DFT-LDA run on orthorhombic germanium monosulfide, nanosheet, 3 layers finished: electron affinity = 3.72 eV [measured: GeS (Pnma): electron affinity = 4.11 eV (photoemission ionisation energy minus band gap)]
HSE06 hybrid DFT run on SnS2, neutral S-on-Sn antisite in a sheet, 36-atom cell finished: electron affinity = 5.09 eV
AM05 run on ordered Si0.5Ge0.25Sn0.25(11-20) slab (#156), 4.1 Å film, hydrogen-capped finished: electron affinity = 2.73 eV
r²SCAN+D3(BJ)-ATM run on SrCaZn4P4(010) slab (#12), 4.0 Å film finished: electron affinity = 2.49 eV
HSE03 run on ordered Mg0.25Zn0.75O(11-20) slab (#166), 6.1 Å film finished: electron affinity = 4.01 eV
HSE06 hybrid DFT run on rucklidgeite (PbBi2Te4), nanosheet, 1 layer finished: electron affinity = 4.30 eV
r2SCAN meta-GGA run on monoclinic silver(I) carbonate(001) slab, 4.9 Å film finished: electron affinity = 4.11 eV
HSE06 hybrid DFT run on titania (TiO2) (#62), (010) surface, 3.7 Å film finished: electron affinity = 3.79 eV [measured: TiO2 (phase not stated): electron affinity = 4.1 eV (from conduction band minimum versus vacuum)]
r2SCAN meta-GGA run on magnesium metavanadate (MgV2O6) (#12), (010) surface, 3.5 Å film finished: electron affinity = 4.90 eV
HSE06@PBE run on Ga3AsP2(100) slab (#36), 17.5 Å film finished: electron affinity = 3.62 eV
DFT (PBEsol) run on Sr2OS(11-20) slab (#166), 5.9 Å film finished: electron affinity = 2.40 eV
DFT (PBE) run on chalcopyrite copper indium diselenide(110) slab, 4.2 Å film finished: electron affinity = 4.07 eV [measured: CuInSe2 (I-42d): electron affinity = 4.6 eV]
PBE+D3(BJ) run on theta-Al2O3 (C2/m), (110) surface, 8.6 Å film finished: electron affinity = 3.17 eV [measured: Al2O3 (phase not stated): electron affinity = 1 eV]
DFT-LDA run on α-GeSe (Pnma), sheet, 2 layers finished: electron affinity = 3.74 eV [measured: GeSe (Pnma): electron affinity = 4.27 eV (ionisation energy less the band gap)]
DFT (PBE) run on ScInSb2Te6, nanosheet (remark: doubtful) finished: electron affinity = 4.66 eV
revPBE run on WMoSe4 (Pmmn), sheet, 1 layer finished: electron affinity = 3.56 eV